Calculated properties

When AuI (P42/ncm) is measured, the formation enthalpy is 0 eV/atom (powder, 298.15 K, evaluated thermochemical table). gold(I) iodide (space group P4$_2$/ncm, #138) was studied in r2SCAN+rVV10, where its heat of formation equals -0.03 eV atom⁻¹. Within r2SCAN+rVV10, barium disulfide (space group I4/mcm, #140) is found to have a computed E$_P$ at the smallest direct gap of 0.00 eV.